WMo (Cmmm, #65), +3% shear, axes [100] and [001]
functional: EAM (force field)
energy relative to the unstrained cell: 5.934 meV/atom
shear stress: 4.009 GPa

SnSi5C6 (C2, #5), under an applied pressure of 5 GPa
functional: GFN1-xTB (tight binding)
volume: 11.3 Å³ per atom

ThHg2 (P63/mmc)
functional: PBEsol
density of states within about 0.2 eV of the Fermi level: 0.524 states/eV per atom
shear modulus (Hill average): 38.17 GPa
Young's modulus (Hill average): 100.5 GPa
elastic constant C11: 156.9 GPa
elastic constant C12: 90.89 GPa
elastic constant C13: 62.38 GPa

WMoS4 (Pm)
functional: LDA
remark: doubtful
mean electron effective mass: 0.59 electron masses

Co2Pd2GeSi3 (Pm, #6)
functional: PBE
density of states within about 0.2 eV of the Fermi level: 0.316 states/eV per atom

CdI2-type hafnium(IV) selenide, ε_biax = +1.5% in the (0001) plane, all other strains zero
functional: PBE+D3(BJ)
mean distance to the nearest neighbour: 2.681 Å
shortest distance from Hf to its first shell of neighbours: 2.681 Å
longest distance from Hf to its first shell of neighbours: 2.681 Å

Ge2SSe (Pmn21)
functional: optB88-vdW
formation energy: -0.39 eV per atom

HfNbN2 (P-6m2, #187)
functional: PBEsol
lowest optical phonon at the zone centre (negative if imaginary): 142.1 cm⁻¹

Hf2ZrS6 (C2/m, #12), ε_biax = +1% in the (001) plane, all other strains zero
functional: LDA
calculated smallest direct gap: 0.883 eV

Ga2AlAs3 (R3, #146)
functional: PET-OMat-S (machine-learned potential)
volume: 23.7 Å³ per atom

VHfZrNbO8 (I-4, #82), under an applied pressure of 3 GPa
functional: PBEsol
largest spin moment on one atom: 1.332 μB

PbSnO3 (Amm2)
functional: GW (G0W0 from PBE)
calculated smallest direct gap: 2.891 eV
measured: PbSnO3 (Fd-3m): band gap 2.8 eV (powder, UV-vis diffuse reflectance)